DFT results

compound	space group	system	measured	functional	remark	result
In₂PtSr	Cmcm, #63	-	-	WC	-	density of states N(E) averaged over approximately E_F ± 0.2 eV 0.416 states/eV per atom
NaLi3C2O6	C2/m	-	-	PBE	doubtful: the cell and its end members may not have kept one structure	excess enthalpy over a mechanical mixture of C2/m Na₂CO₃ and C2/m Li₂CO₃ 27.87 meV/atom
CoCu	C2/m	(100) surface, 4.0 Å film	-	vdW-DF-cx	-	WF 4.82 eV
Cu3Al2	C2/m	(001) surface, 12.7 Å film	bulk Cu3Al2 (δ): band gap = 0 eV (metallic, no gap)	PBEsol	-	calculated band-gap energy 0.00 eV
MgPb₂SeTe₂	I4mm, #107	(110)-oriented surface, t_film = 12.6 Å	-	PBE	-	surface energy γ 0.12 J/m2
In₂Al₂P₃Bi	Pm, #6	-	-	r²SCAN	-	cell parameter a 5.916 Å; unit-cell parameter b 4.169 Å; c lattice constant 8.308 Å
kyanite (Al₂SiO₅)	-	neutral Si monovacancy (V_Si) (site 2 of 2), supercell size: 32 atoms	-	PBE	-	cell spin magnetic moment 4 μB; largest single-site spin moment (m_max) 0.726 μB
1H-AlCaSi	-	(112̄0)-oriented surface, t_film = 8.4 Å	-	PBEsol	-	nearest-neighbor distance averaged over all atoms 2.669 Å; vertical distance between the film's topmost and bottommost nuclei 6.723 Å; shortest interatomic distance 2.406 Å
Pd2GeSi	P21	-	-	PET-MAD-S 1.6 (machine-learned potential)	-	Hill shear modulus 19.68 GPa; polycrystalline Young's modulus (Hill) 54.18 GPa; Poisson's ratio from the Hill-averaged bulk and shear moduli 0.377; polycrystalline longitudinal sound velocity 3.417 km s⁻¹; v_t (polycrystal) 1.519 km s⁻¹; Debye temperature Θ_D from the average sound velocity 205.7 K
MgAl2	Cmcm	Ni substituting for Al (next to 6 Al and 6 Mg), 1 in 24	-	revTPSS	-	density of states N(E) averaged over approximately E_F ± 0.4 eV 0.419 states/eV per atom
TiO₂	-	film with its surfaces parallel to the (110) planes, approximately 10 Å thick, with S on the outermost O sites	-	PBE	-	largest single-site spin moment (m_max) 0.264 μB
C54 TiGe2	Fddd	-	-	optB88-vdW	doubtful: it includes the strain energy of another functional's geometry	ΔE_f -0.32 eV/atom
BiPbRh	Ima2, #46	(010)-oriented surface, t_film = 6.7 Å	-	PBEsol	-	calculated band-gap energy 0.00 eV
GeAlAsSe	P4/mmm, #123	(110)-oriented surface, t_film = 16.4 Å	-	AM05	-	density of states N(E) averaged over approximately E_F ± 0.2 eV 0.205 states/eV per atom
AgNO2	Imm2	-	-	LDA	-	calculated smallest valence-to-conduction band gap at the same k-point 1.192 eV
Mo₃TaS₆Se₂	Pm, #6	substitutional Br impurity at the S site (Br_S) (site 2 of 6), 1 in every 12 substituted	-	PBE	-	density of states N(E) averaged over approximately E_F ± 0.4 eV 0.153 states/eV per atom
ThOS	P4/nmm, #129	-	volume = 17.62 Å³/atom (100 K, diffraction)	PET-MAD-S 1.6 (machine-learned potential)	-	volume per atom 17.7 Å3/atom
NbHf₂RuO₈	Cmm2, #35	substitutional In impurity at the Hf site (In_Hf) (site 2 of 2), 1 in every 4 substituted	-	PBE	-	cell parameter a 6.798 Å; unit-cell parameter b 6.813 Å; c lattice constant 6.308 Å; mean dopant–neighbour distance over the 6 closest atoms 2.188 Å; volume change per atom 0.519 %
AlGaP₂	R3m, #160	-	-	PBEsol	-	cell parameter a 3.857 Å; c lattice constant 18.89 Å
In₄TeSeS₂	P3m1, #156	substitutional As impurity at the Se site (As_Se), 1 in every 4 substituted	-	PBE+D3	doubtful: the moment doesn't fit the electron count, so bands are partly filled on this k-mesh	cell spin magnetic moment 0.555 μB; largest single-site spin moment (m_max) 0.042 μB
WVCN	R3m, #160	(112̄0)-oriented surface, t_film = 7.5 Å	-	PBEsol	-	density of states N(E) averaged over approximately E_F ± 0.2 eV 0.632 states/eV per atom
Al2GaBNP3	Amm2	-	-	MACE-MPA-0 (machine-learned potential)	-	ΔE_f -0.44 eV/atom
Hf₂SnSiO₈	Pm, #6	-	-	PBEsol	-	calculated band-gap energy 2.74 eV
MoTaSe₂S₂	Cm, #8	nanosheet, 2 ML	-	LDA	doubtful	WF 5.71 eV
ZrCo₂Si₂	I4/mmm, #139	(100)-oriented surface, t_film = 5.6 Å	-	PW91	-	density of states N(E) averaged over approximately E_F ± 0.2 eV 1.021 states/eV per atom
Al₂SrSi₂	P3̄m1, #164	(101̄1)-oriented surface, t_film = 6.5 Å	-	PBE+D3	-	calculated smallest valence-to-conduction band gap at the same k-point 0.244 eV
L10 NiMn	P4/mmm	(110) surface, 8.2 Å film	-	MACE-MPA-0 (machine-learned potential)	-	surface energy γ 1.70 J/m2
FeCoNi	-	(100) film, about 12 Å thick ({0001} on the underlying hexagonal axes)	-	LDA	-	density of states N(E) averaged over approximately E_F ± 0.2 eV 1.508 states/eV per atom; spin polarisation of the electronic states near the Fermi level 3.91 %; largest single-site spin moment (m_max) 1.691 μB
Ga₃As₂Sb	Cc, #9	(010)-oriented surface, t_film = 3.6 Å	-	HSE06@PBE	-	calculated band-gap energy 2.17 eV
MoTaSe₄	-	nanosheet	-	PBEsol	doubtful	density of states N(E) averaged over approximately E_F ± 0.4 eV 0.509 states/eV per atom
GeSiO₄	P2₁/c, #14	(001)-oriented surface, t_film = 7.0 Å	-	PBE+D3(BJ)	-	conduction band minimum below the vacuum level 4.06 eV
Sn₂Si₃C₄Ge	Cm, #8	neutral Ge-on-Sn antisite (Ge_Sn) (next to 3 C and 1 Ge), 30-atom simulation cell, with respect to the elemental phases	-	PET-MAD-S 1.6 (machine-learned potential)	-	E_form -0.32 eV